DFT results

r2SCAN+U gives CaY8Ni3F32 [C2/m] (remark: the magnetic order is undecided) a largest atomic moment of 1.74 μB, a magnetisation of 0.04 T and a lead of parallel spins over the best other order of 0.0 meV per magnetic atom. r2SCAN+U gives Li3Cr2VO6 [No. 12] a largest atomic moment of 2.41 μB, a magnetisation of 0.00 T and a lead of parallel spins over the best other order of -50 meV per magnetic atom. r2SCAN+rVV10 predicts that In31VTe16S32 [No. 8] (remark: the magnetic order is undecided) has a largest atomic moment of 1.67 μB, a magnetisation of 0.01 T and a lead of parallel spins over the best other order of 0.0 meV per magnetic atom. DFT-PBEsol predicts that CaScAs [No. 139] has a largest atomic moment of 0.34 μB, a magnetisation of 0.10 T, a size of the spin polarisation at Fermi level of 38 % and a lead of parallel spins over the best other order of 4 meV per magnetic atom. DFT-r2SCAN predicts that Y2CrSbO7 [Imma] (remark: the magnetic order is undecided) has a largest atomic moment of 2.46 μB, a magnetisation of 0.26 T and a lead of parallel spins over the best other order of 0.0 meV per magnetic atom. In the lab, Y2CrSbO7 (pyrochlore, Cr/Sb disordered, Fd-3m) shows a saturation moment per atom of 0.2355 μB (powder, in a saturating field, SQUID magnetometry). r2SCAN+U predicts that Nd8NiCr7O24 [No. 2] (remark: 4f moments left out) has a largest atomic moment of 2.37 μB, a magnetisation of 0.10 T and a lead of parallel spins over the best other order of -25 meV per magnetic atom. r2SCAN+rVV10 gives MnV2O5 [No. 63] a largest atomic moment of 3.69 μB, a magnetisation of 0.00 T and a lead of parallel spins over the best other order of -13 meV per magnetic atom. r2SCAN+U gives TaMoO5 [C2/c] (remark: the magnetic order is undecided) a largest atomic moment of 0.54 μB, a magnetisation of 0.14 T and a lead of parallel spins over the best other order of 0.0 meV per magnetic atom. DFT-r2SCAN predicts that Gd4C2I5 [Immm] (remark: the magnetic order is undecided) has a largest atomic moment of 7.04 μB, a magnetisation of 0.00 T, a size of the spin polarisation at Fermi level of 26 % and a lead of parallel spins over the best other order of -16 meV per magnetic atom. r2SCAN+rVV10 predicts that Cd8Zn3RhTe12 [No. 1] has a largest atomic moment of 1.45 μB, a magnetisation of 0.00 T and a lead of parallel spins over the best other order of -34 meV per magnetic atom. DFT-r2SCAN predicts that Sc6Sn2O [No. 164] (remark: the magnetic order is undecided) has a largest atomic moment of 0.36 μB, a magnetisation of 0.32 T, a size of the spin polarisation at Fermi level of 1 % and a lead of parallel spins over the best other order of 4 meV per magnetic atom. r2SCANh predicts that Cu8MnAl15O32 [No. 12] (remark: the magnetic order is undecided) has a largest atomic moment of 2.65 μB, a magnetisation of 0.09 T and a lead of parallel spins over the best other order of -3 meV per magnetic atom. r2SCAN+rVV10 predicts that Ti6AuZn [Pm-3] has a largest atomic moment of 0.36 μB, a magnetisation of 0.00 T, a size of the spin polarisation at Fermi level of 0.00 % and a lead of parallel spins over the best other order of -5 meV per magnetic atom. DFT-r2SCAN predicts that La16ReO16Se3S8 [No. 8] has a largest atomic moment of 1.52 μB, a magnetisation of 0.00 T and a lead of parallel spins over the best other order of -3 meV per magnetic atom. DFT-r2SCAN gives Ni7Pt4 [No. 2] a largest atomic moment of 0.95 μB, a magnetisation of 0.60 T, a size of the spin polarisation at Fermi level of 64 % and a lead of parallel spins over the best other order of 36 meV per magnetic atom. DFT-r2SCAN gives CrTe8Se7O32 [No. 1] (remark: the magnetic order is undecided) a largest atomic moment of 1.46 μB, a magnetisation of 0.03 T and a lead of parallel spins over the best other order of 0.0 meV per magnetic atom. DFT-r2SCAN gives AcNi2 [No. 191] a largest atomic moment of 0.41 μB, a magnetisation of 0.00 T, a size of the spin polarisation at Fermi level of 0.00 % and a lead of parallel spins over the best other order of -6 meV per magnetic atom. r2SCAN+rVV10 predicts that V5S8 [No. 12] has a largest atomic moment of 1.74 μB, a magnetisation of 0.00 T and a lead of parallel spins over the best other order of -6 meV per magnetic atom. When it is measured, the ordered moment is 1.5 μB (for V, neutron diffraction). r2SCAN+rVV10 gives HoMnO4 [No. 141] (remark: 4f moments left out) a largest atomic moment of 1.44 μB, a magnetisation of 0.00 T and a lead of parallel spins over the best other order of -10 meV per magnetic atom. r2SCAN+U predicts that Cu2O(SO4) [No. 12] has a largest atomic moment of 0.70 μB, a magnetisation of 0.00 T and a lead of parallel spins over the best other order of -6 meV per magnetic atom. When Cu2O(SO4) (C2/m) is measured, the ordered moment is 0.86 μB (monoclinic dolerophanite, for Cu, 1.5 K, neutron powder diffraction). When CuS0.5O2.5 (alloy, C2/m) is measured, the saturation moment per atom is 0.0575 μB (along b, 1.5 K, neutron diffraction). DFT-r2SCAN gives LiLa3Ge3 [No. 12] a largest atomic moment of 0.18 μB, a magnetisation of 0.00 T, a size of the spin polarisation at Fermi level of 0.00 % and a lead of parallel spins over the best other order of -10 meV per magnetic atom. DFT-r2SCAN predicts that Fe5Ni [No. 65] has a largest atomic moment of 3.03 μB, a magnetisation of 2.44 T, a size of the spin polarisation at Fermi level of 48 % and a lead of parallel spins over the best other order of 101 meV per magnetic atom. r2SCAN+rVV10 gives Ce5AgSn3 [No. 193] a largest atomic moment of 1.34 μB, a magnetisation of 0.31 T, a size of the spin polarisation at Fermi level of 93 % and a lead of parallel spins over the best other order of 25 meV per magnetic atom. r2SCAN+D4 predicts that UBr3F [C2/m] has a largest atomic moment of 1.55 μB, a magnetisation of 0.16 T and a lead of parallel spins over the best other order of 1 meV per magnetic atom. DFT-r2SCAN gives CaCuAs2O7 [No. 14] a largest atomic moment of 0.70 μB, a magnetisation of 0.00 T and a lead of parallel spins over the best other order of -13 meV per magnetic atom. r2SCAN+rVV10 gives Na2AgGdBr6 [R-3] (remark: the magnetic order is undecided) a largest atomic moment of 6.97 μB, a magnetisation of 0.28 T and a lead of parallel spins over the best other order of 0.0 meV per magnetic atom. DFT-r2SCAN gives Ti10CoSnSb4 [I422] a largest atomic moment of 1.57 μB, a magnetisation of 0.07 T, a size of the spin polarisation at Fermi level of 13 % and a lead of parallel spins over the best other order of 8 meV per magnetic atom. r2SCAN+U predicts that BaCu2V2O8 [No. 122] has a largest atomic moment of 0.66 μB, a magnetisation of 0.00 T and a lead of parallel spins over the best other order of -21 meV per magnetic atom. r2SCAN+U gives BaSm2CoO5 [No. 71] (remark: 4f moments left out) a largest atomic moment of 2.46 μB, a magnetisation of 0.00 T and a lead of parallel spins over the best other order of -53 meV per magnetic atom. DFT-r2SCAN gives Ti13Pb3 [No. 25] (remark: the magnetic order is undecided) a largest atomic moment of 1.06 μB, a magnetisation of 0.00 T and a size of the spin polarisation at Fermi level of 0.00 %. DFT-r2SCAN predicts that ScMoO2 [No. 13] has a largest atomic moment of 1.59 μB, a magnetisation of 0.00 T, a size of the spin polarisation at Fermi level of 0.00 % and a lead of parallel spins over the best other order of -278 meV per magnetic atom. r2SCAN+rVV10 gives Ag16Hg8Sn7WSe8S24 [No. 8] (remark: the magnetic order is undecided) a largest atomic moment of 0.23 μB, a magnetisation of 0.00 T, a size of the spin polarisation at Fermi level of 54 % and a lead of parallel spins over the best other order of 0.0 meV per magnetic atom.